Calculated properties

face-centered cubic Ag; PET-OMAD-S (machine-learned potential); polycrystalline P-wave velocity 3.930 km/s; polycrystalline transverse sound velocity 1.940 km/s; Debye temperature derived from elastic moduli 254.2 K [measured: longitudinal speed of sound 3650 m/s (298 K), transverse speed of sound 1.6 km/s (isotropic), Debye temperature 220 K (fcc)]
CuSe (Fm-3m); PET-OMAD-S (machine-learned potential); polycrystalline P-wave velocity 4.363 km/s; polycrystalline transverse sound velocity 1.779 km/s; Debye temperature derived from elastic moduli 237.8 K
Al1 Co1 Pt1 (F-43m); SevenNet-0 (machine-learned potential); polycrystalline P-wave velocity 4.000 km/s; polycrystalline transverse sound velocity 1.134 km/s; Debye temperature derived from elastic moduli 149.8 K
HfCu (Pm-3m); MACE-MPA-0 (machine-learned potential); polycrystalline P-wave velocity 3.908 km/s; polycrystalline transverse sound velocity 1.965 km/s; Debye temperature derived from elastic moduli 255.8 K
face-centered cubic Au; PET-OMAD-S (machine-learned potential); polycrystalline P-wave velocity 3.089 km/s; polycrystalline transverse sound velocity 0.954 km/s; Debye temperature derived from elastic moduli 126.0 K [measured: longitudinal speed of sound 3.24 km/s (approximate), transverse speed of sound 1.2 km/s (approximate), Debye temperature 164 K (calorimetric)]
rock-salt MgS; PET-OMAD-S (machine-learned potential); polycrystalline P-wave velocity 7.296 km/s; polycrystalline transverse sound velocity 4.482 km/s; Debye temperature derived from elastic moduli 568.8 K
Al2 Co1 Cu1 (Fm-3m); PET-OMat-S (machine-learned potential); polycrystalline P-wave velocity 6.188 km/s; polycrystalline transverse sound velocity 3.212 km/s; Debye temperature derived from elastic moduli 462.5 K
O4 Si1 Ti1 (I-4); rigid-ion Morse (force field); polycrystalline P-wave velocity 8.934 km/s; polycrystalline transverse sound velocity 4.216 km/s; Debye temperature derived from elastic moduli 520.2 K
SrZrO3 (Pm-3m), on the lattice of SrRuO3; CHGNet 0.3.0 (machine-learned potential); polycrystalline P-wave velocity 8.328 km/s; polycrystalline transverse sound velocity 3.714 km/s; Debye temperature derived from elastic moduli 535.6 K
Ag1 In1 Te2 (P-4m2); r²SCAN (remark: doubtful); polycrystalline P-wave velocity 3.203 km/s [measured: Ag1 In1 Te2 (diamond-like, I-42d): longitudinal speed of sound 3.159 km/s (ceramic, ultrasonic resonance interference)]
fcc Fe (Fm-3m); SevenNet-l3i5 (machine-learned potential) (remark: not the ground state); polycrystalline P-wave velocity 4.966 km/s; polycrystalline transverse sound velocity 2.812 km/s; Debye temperature derived from elastic moduli 423.1 K [measured: Fe (Im-3m): longitudinal speed of sound 5.96 km/s (bulk (plate) velocity), transverse speed of sound 3.22 km/s (soft iron); Fe (α, Im-3m): Debye temperature 467 K (bulk)]
ordered Si0.5Ge0.5 (P63/mmc); PBEsol; polycrystalline P-wave velocity 5.060 km/s; polycrystalline transverse sound velocity 2.466 km/s; Debye temperature derived from elastic moduli 316.2 K
Rb2BiNbO6 (Fm-3m); PET-OMAD-S (machine-learned potential); polycrystalline P-wave velocity 6.221 km/s; polycrystalline transverse sound velocity 3.710 km/s; Debye temperature derived from elastic moduli 507.3 K
Y1 Zn1 (R-3m); r²SCAN; polycrystalline P-wave velocity 4.162 km/s; polycrystalline transverse sound velocity 2.201 km/s; Debye temperature derived from elastic moduli 250.0 K [measured: Y1 Zn1 (Pm-3m): Debye temperature 307 K (from the elastic constants, on a single crystal)]
Li2 Y1 (Fd-3m); PET-OMat-S (machine-learned potential); polycrystalline P-wave velocity 3.642 km/s; polycrystalline transverse sound velocity 1.770 km/s; Debye temperature derived from elastic moduli 206.0 K
Cd2ZnTe3 (P3m1); PBE (remark: doubtful); polycrystalline P-wave velocity 3.241 km/s
B6 Ca1 (Pm-3m), on the lattice of LaB6; PET-OMAD-S (machine-learned potential); polycrystalline P-wave velocity 9.335 km/s; polycrystalline transverse sound velocity 5.194 km/s; Debye temperature derived from elastic moduli 790.8 K [measured: unstrained B6 Ca1 (Pm-3m): Debye temperature 1085 K]
Co (Fd-3m); PET-OMat-S (machine-learned potential); polycrystalline P-wave velocity 5.674 km/s; polycrystalline transverse sound velocity 3.006 km/s; Debye temperature derived from elastic moduli 444.4 K [measured: Co (P63/mmc): longitudinal speed of sound 5.88 km/s (293 K), transverse speed of sound 3.04 km/s (polycrystal), Debye temperature 445 K (calorimetric, low-temperature limit)]
Ba1 Nb2 O6 Sr1 (Fm-3m); MACE-MPA-0 (machine-learned potential); polycrystalline P-wave velocity 6.553 km/s; polycrystalline transverse sound velocity 3.468 km/s; Debye temperature derived from elastic moduli 479.5 K
ordered Sr0.5Ca0.5 (R-3m); PBEsol; polycrystalline P-wave velocity 3.140 km/s; polycrystalline transverse sound velocity 1.655 km/s; Debye temperature derived from elastic moduli 153.8 K
beta-SnTe; r²SCAN; polycrystalline P-wave velocity 3.678 km/s; polycrystalline transverse sound velocity 2.211 km/s; Debye temperature derived from elastic moduli 228.3 K [measured: longitudinal speed of sound 3250 m/s (ultrasonic pulse echo), transverse speed of sound 1838 m/s, Debye temperature 140 K (cubic)]
Al3 N1 Rh1 (Pm-3m); PET-OMat-S (machine-learned potential); polycrystalline P-wave velocity 6.700 km/s; polycrystalline transverse sound velocity 2.946 km/s; Debye temperature derived from elastic moduli 428.5 K
ordered Sn0.1Si0.4Ge0.5 (Cm); PBE; polycrystalline P-wave velocity 5.603 km/s; polycrystalline transverse sound velocity 3.433 km/s; Debye temperature derived from elastic moduli 393.8 K
In1 Te1 (Fm-3m); PET-MAD-S 1.6 (machine-learned potential); polycrystalline P-wave velocity 3.001 km/s; polycrystalline transverse sound velocity 1.488 km/s; Debye temperature derived from elastic moduli 159.5 K [measured: In1 Te1 (I4/mcm): Debye temperature 169 K (single crystal, calorimetric, T^3 term of the specific heat)]
Al1 As3 Ga1 In1 (Cm); PBEsol; polycrystalline P-wave velocity 4.772 km/s; polycrystalline transverse sound velocity 2.680 km/s; Debye temperature derived from elastic moduli 306.1 K
elpasolite Cs2NaYF6 (Fm-3m); PET-MAD-S 1.6+D3(BJ) (machine-learned potential); polycrystalline P-wave velocity 3.964 km/s; polycrystalline transverse sound velocity 2.255 km/s; Debye temperature derived from elastic moduli 284.5 K
N1 Ta1 (P63mc); r²SCAN; polycrystalline P-wave velocity 5.436 km/s; polycrystalline transverse sound velocity 2.521 km/s; Debye temperature derived from elastic moduli 360.0 K
δ-VN; MACE-MPA-0 (machine-learned potential); polycrystalline P-wave velocity 8.060 km/s; polycrystalline transverse sound velocity 3.832 km/s; Debye temperature derived from elastic moduli 630.7 K [measured: Debye temperature 420 K (calorimetric)]
hexagonal diamond Si (P63/mmc); PBE; polycrystalline P-wave velocity 8.663 km/s; polycrystalline transverse sound velocity 5.203 km/s; Debye temperature derived from elastic moduli 626.9 K [measured: Si (Fd-3m): longitudinal speed of sound 8430 m/s, transverse speed of sound 5.35 km/s (298 K, isotropic average from elastic moduli), Debye temperature 640 K]
Li3 Sb1 Te4 (P-43m); MACE-MPA-0+D3(BJ) (machine-learned potential); polycrystalline P-wave velocity 1.232 km/s; polycrystalline transverse sound velocity 0.741 km/s; Debye temperature derived from elastic moduli 79.04 K
CsCl-type RuSi (Pm-3m); PBE; polycrystalline P-wave velocity 6.808 km/s; polycrystalline transverse sound velocity 3.501 km/s; Debye temperature derived from elastic moduli 500.8 K
nantokite (CuCl); PET-OMat-S (machine-learned potential); polycrystalline P-wave velocity 3.962 km/s; polycrystalline transverse sound velocity 1.556 km/s; Debye temperature derived from elastic moduli 194.4 K [measured: longitudinal speed of sound 3.512 km/s (zincblende, Hill average from single-crystal stiffnesses, ultrasonic pulse), transverse speed of sound 1.456 km/s (zincblende, Hill average from single-crystal stiffnesses, ultrasonic pulse), Debye temperature 179 K]